Mg3BN3 [P4/mmm, #123], +0.8% (001) biaxial strain by MN12-SX → theoretical band gap 1.26 eV
zinc-blende GaN, +1.2% shear deformation between [110] and [001] by HSE06 → theoretical band gap 2.96 eV; vs measured: unstrained GaN (zincblende, F-43m): band gap = 3.3 eV (0 K)
Pb3SeTe2 [P-3m1, #164] by evGW0@r2SCAN → theoretical band gap 0.97 eV
MgZn2O3 [P3m1], +1% biaxial strain in the (0001) plane by LDA (VWN) → theoretical band gap 1.24 eV; vs measured: MgZn2O3 (alloy, P63mc): band gap = 3.99 eV (film, optical transmission)
InAlSTe [Pm], +1% biaxial strain in the (001) plane by HLE17 → theoretical band gap 1.17 eV
A15 Mo3Ir, uniaxial [111] strain of +1% by HSE12 → theoretical band gap 0.00 eV; vs measured: unstrained Mo3Ir (Pm-3n): band gap = 0 eV (a metal, no gap)
ordered Mg0.75Zn0.25O [R-3m, #166] by r²SCAN → theoretical band gap 4.12 eV
Zn3In2O6 [R3m, #160] by DD-r2SCANH → theoretical band gap 3.04 eV; vs measured: Zn3In2O6 (lamellar, wurtzite-type ZnO slabs interspersed with InO3 lamella, R-3m): band gap = 2.6 eV
PdP2S6 [Pmna] by GGA-PBEsol → theoretical band gap 1.24 eV
Li2Tl2STe3 [C2, #5] by HSE06 → theoretical band gap 1.34 eV
SrO2 [Immm, #71], +2% strain along the [100] axis, no transverse cell relaxation by DD-r2SCANH → theoretical band gap 5.98 eV
LiF2H [P6_3/mmc, #194] by rSCAN → theoretical band gap 9.11 eV
Ba2LaTaO6 [I4/m, #87] by evGW0@r2SCAN → theoretical band gap 5.41 eV
Hf2RhAl3 [R-3m] by M06-SX → theoretical band gap 0.00 eV
tetragonal BaMoO4 by HSE06 → theoretical band gap 5.52 eV; vs measured: optical gap = 4.47 eV (scheelite, powder, ball-milled 30 min at 850 rpm, crystallite size 27 nm, UV-Vis absorption)
CaCdSn3O8 [Cm] by HSE06 → theoretical band gap 3.60 eV
Cs2AuAs [Cmcm], at 2 GPa by HSE06 → theoretical band gap 1.34 eV
Ti6HfNb2In3 [Cmmm, #65] by HSE12+SOC → theoretical band gap 0.00 eV
Pb2Sb2STe4 [R3m, #160] by PBE0 → theoretical band gap 0.85 eV
Ag2GeTe3 [Imm2, #44] by HISS → theoretical band gap 0.00 eV; vs measured: Ag2GeTe3 (phase not stated): band gap = 0.25 eV (thermal gap, transport)
SrPdAl3 [I4mm, #107], +2.25% shear deformation between [001] and [110] by HSE06 → theoretical band gap 0.00 eV
3R-WS2 [R3m], -0.8% uniaxial strain along [1-100] by HSE06+D3 → theoretical band gap 1.73 eV; vs measured: unstrained WS2 (3R, R3m): optical gap = 2.07 eV
SrCuZnGa [R3m, #160] by LDA → theoretical band gap 0.00 eV
KLuO2 [R-3m, #166] by B3LYP → theoretical band gap 5.61 eV
AlSiP [P3m1, #156] by QSGW → theoretical band gap 1.84 eV
NiAgAl2 [Fm-3m, #225] by LDA → theoretical band gap 0.00 eV
Nb2InB2 [Cmmm] by PBEsol+DMFT → theoretical band gap 0.00 eV
Sr2AgCuO4 [C2/m] by HSE12 → theoretical band gap 1.71 eV
LiCdInSe3 [Cm, #8] by HSE06 → theoretical band gap 2.03 eV
ordered Sn0.5Si0.5O2 [I-4, #82] by HSE06 → theoretical band gap 5.23 eV
Cs2KCuF6 [Fm-3m] by LDA → theoretical band gap 0.77 eV
InSe [C2/m], +1.5% biaxial strain in the (100) plane by r2SCAN+rVV10 (remark: doubtful: it relaxed to a cell whose proportions differ from the given one's by over 8%) → theoretical band gap 1.21 eV; vs measured: unstrained InSe (hexagonal): band gap = 1.32 eV (30 K)